Simulation summary

| Compound | Symmetry | Case | Functional | IP [eV] | lab value |
|---|---|---|---|---|---|
| SrZn2P2 | P-3m1 | (0001) surface, ending in Zn over P, from the bulk band edges | DFT (r2SCAN) | 4.65 | SrZn2P2 (P-3m1): ionisation energy = 5 eV (powder, photoelectron yield spectroscopy) |